Calculations on SrGa2B2O7 in R32 with HSE06 yield an a-axis length of 4.939 angstrom, a lattice constant c of 25.02 angstrom, a theoretical density of 3.398 g/cm3 and a ⟨d_NN⟩ of 1.561 angstrom.
With r2SCAN, we obtain for cesium lead tribromide in No. 140 an a-axis length of 8.223 angstrom, a lattice constant c of 12.05 angstrom, a theoretical density of 4.726 g/cm3, a ⟨d_NN⟩ of 3.144 angstrom, a shortest Pb–X distance (X in the first shell) of 2.995 angstrom and a longest Pb–neighbour distance in the first coordination sphere of 3.013 angstrom. As measured, CsPbBr3 (orthorhombic, Pnma) has a density of 4.86 g/cm³.
With r2SCAN+D3(BJ), we obtain for ScBiSb2Se2Te4 in No. 6 an a-axis length of 7.323 angstrom, a unit-cell parameter b of 4.153 angstrom, a lattice constant c of 10.47 angstrom, a theoretical density of 6.267 g/cm3, a ⟨d_NN⟩ of 2.856 angstrom and a conventional unit-cell parameter β of 103.9 degrees.
Calculations on Ag4TiTe4 in No. 121 with r2SCAN yield an a-axis length of 6.458 angstrom, a lattice constant c of 12.71 angstrom, a theoretical density of 6.200 g/cm3, a ⟨d_NN⟩ of 2.719 angstrom, a shortest Te–X distance (X in the first shell) of 2.693 angstrom and a longest Te–neighbour distance in the first coordination sphere of 2.867 angstrom.
Calculations on Na2La4Ta2S11O in No. 1 (at 6 GPa) with r2SCAN yield an a-axis length of 6.233 angstrom, a unit-cell parameter b of 7.098 angstrom, a lattice constant c of 9.388 angstrom, a theoretical density of 5.326 g/cm3, a ⟨d_NN⟩ of 2.437 angstrom and a shortest La–X distance (X in the first shell) of 2.487 angstrom.
With r2SCAN, we obtain for SnSi3 in No. 166 ((0001) in-plane biaxial strain of -3%) an a-axis length of 3.925 angstrom, a lattice constant c of 40.39 angstrom, a theoretical density of 3.753 g/cm3, a ⟨d_NN⟩ of 2.390 angstrom, a shortest Si–X distance (X in the first shell) of 2.339 angstrom and a longest Si–neighbour distance in the first coordination sphere of 2.596 angstrom.
With r2SCAN, we obtain for Sc3GeSe2 in No. 71 (under uniaxial strain of +3% in the [100] direction) an a-axis length of 3.993 angstrom, a unit-cell parameter b of 5.449 angstrom, a lattice constant c of 11.57 angstrom, a theoretical density of 4.822 g/cm3, a ⟨d_NN⟩ of 2.711 angstrom and a shortest Se–X distance (X in the first shell) of 2.728 angstrom.
With r2SCAN, we obtain for InSeS in No. 14 an a-axis length of 5.465 angstrom, a unit-cell parameter b of 8.684 angstrom, a lattice constant c of 6.717 angstrom, a theoretical density of 4.708 g/cm3, a ⟨d_NN⟩ of 2.457 angstrom and a conventional unit-cell parameter β of 91.83 degrees.
With r2SCAN, we obtain for PdAl2 in Fm-3m an a-axis length of 5.902 angstrom, a theoretical density of 5.181 g/cm3, a ⟨d_NN⟩ of 2.556 angstrom, a shortest Pd–X distance (X in the first shell) of 2.556 angstrom and a longest Pd–neighbour distance in the first coordination sphere of 2.556 angstrom.
Calculations on TaFePtPd in No. 119 ((001) in-plane biaxial strain of -1%) with r2SCAN yield an a-axis length of 3.818 angstrom, a lattice constant c of 8.041 angstrom, a theoretical density of 15.25 g/cm3, a ⟨d_NN⟩ of 2.700 angstrom, a shortest Fe–X distance (X in the first shell) of 2.700 angstrom and a longest Fe–neighbour distance in the first coordination sphere of 2.772 angstrom.
Calculations on PbSnTeSe in No. 11 with r2SCAN yield an a-axis length of 7.677 angstrom, a unit-cell parameter b of 4.438 angstrom, a lattice constant c of 7.706 angstrom, a theoretical density of 7.145 g/cm3, a ⟨d_NN⟩ of 3.055 angstrom and a conventional unit-cell parameter β of 109.5 degrees.
Calculations on AcTlTe2 in No. 166 with HSE06 yield an a-axis length of 4.805 angstrom, a lattice constant c of 24.44 angstrom, a theoretical density of 7.002 g/cm3, a ⟨d_NN⟩ of 3.391 angstrom and a mean interatomic distance between actinium and its 6 nearest neighbouring atoms of 3.337 angstrom.
Calculations on InSbF6 in No. 12 with r2SCAN yield an a-axis length of 10.03 angstrom, a unit-cell parameter b of 6.041 angstrom, a lattice constant c of 5.791 angstrom, a theoretical density of 4.054 g/cm3, a ⟨d_NN⟩ of 2.096 angstrom and a conventional unit-cell parameter β of 125.1 degrees.
Calculations on Mg3ZnO4 in No. 166 with r2SCAN yield an a-axis length of 2.983 angstrom, a lattice constant c of 29.18 angstrom, a theoretical density of 4.482 g/cm3, a ⟨d_NN⟩ of 2.100 angstrom, a shortest O–X distance (X in the first shell) of 2.089 angstrom and a longest O–neighbour distance in the first coordination sphere of 2.136 angstrom.
With r2SCAN, we obtain for Mg2Ge2PAs3 in No. 5 an a-axis length of 12.42 angstrom, a unit-cell parameter b of 5.932 angstrom, a lattice constant c of 5.891 angstrom, a theoretical density of 3.893 g/cm3, a ⟨d_NN⟩ of 2.428 angstrom and a conventional unit-cell parameter β of 117.9 degrees.
Calculations on Y4Ge2Br3Cl in No. 8 with r2SCAN+D3(BJ) yield an a-axis length of 20.65 angstrom, a unit-cell parameter b of 4.106 angstrom, a lattice constant c of 7.105 angstrom, a theoretical density of 4.555 g/cm3, a ⟨d_NN⟩ of 2.869 angstrom and a conventional unit-cell parameter β of 110.1 degrees.
Calculations on Mg2Zn3Te5 in No. 119 (under uniaxial strain of +0.75% in the [110] direction) with r2SCAN yield an a-axis length of 4.418 angstrom, a lattice constant c of 31.42 angstrom, a theoretical density of 4.779 g/cm3, a ⟨d_NN⟩ of 2.690 angstrom, a shortest Zn–X distance (X in the first shell) of 2.665 angstrom and a longest Zn–neighbour distance in the first coordination sphere of 2.668 angstrom.
Calculations on FrGaO2 in No. 122 ((001) in-plane biaxial strain of -1.2%) with r2SCAN yield an a-axis length of 5.893 angstrom, a lattice constant c of 8.473 angstrom, a theoretical density of 7.330 g/cm3, a ⟨d_NN⟩ of 2.179 angstrom, a shortest Ga–X distance (X in the first shell) of 1.844 angstrom and a longest Ga–neighbour distance in the first coordination sphere of 1.844 angstrom.
With r2SCAN, we obtain for K2HfNbO6 in Fm-3m an a-axis length of 8.129 angstrom, a theoretical density of 5.509 g/cm3 and a ⟨d_NN⟩ of 2.176 angstrom.
With r2SCAN, we obtain for TaP in I41md (-1.6% uniaxial strain along [110]) an a-axis length of 3.295 angstrom, a lattice constant c of 11.51 angstrom, a theoretical density of 11.27 g/cm3, a ⟨d_NN⟩ of 2.506 angstrom, a shortest Ta–X distance (X in the first shell) of 2.506 angstrom and a longest Ta–neighbour distance in the first coordination sphere of 2.540 angstrom. Experiment gives unstrained TaP (body-centered tetragonal, I41md) a = 3.318, c = 11.347 Å. Experiment gives unstrained TaP (tetragonal, I41md) a density of 11.15 g/cm³ (theoretical density).
Calculations on Ag2Zn2AlGaTe6 in No. 1 (at 3 GPa) with HSE06 yield an a-axis length of 7.480 angstrom, a unit-cell parameter b of 7.488 angstrom, a lattice constant c of 7.537 angstrom, a theoretical density of 5.851 g/cm3, a ⟨d_NN⟩ of 2.604 angstrom and a shortest Al–X distance (X in the first shell) of 2.541 angstrom.
Calculations on In2PBi in I-42d with r2SCAN yield an a-axis length of 6.341 angstrom, a lattice constant c of 12.50 angstrom, a theoretical density of 6.205 g/cm3 and a ⟨d_NN⟩ of 2.664 angstrom.
With HSE06, we obtain for PtN2 in Pa-3 an a-axis length of 4.783 angstrom, a theoretical density of 13.54 g/cm3, a ⟨d_NN⟩ of 1.632 angstrom and an average distance between each N atom and its closest neighbour of 1.414 angstrom. In experiments on it, a = 4.804 Å (synchrotron X-ray diffraction).
With PBEsol, we obtain for lithium zinc phosphide in No. 216 an a-axis length of 5.661 angstrom, a theoretical density of 3.782 g/cm3 and a ⟨d_NN⟩ of 2.451 angstrom. Experimentally, it has a = 5.779 Å (experimental value quoted from Pearson's Handbook).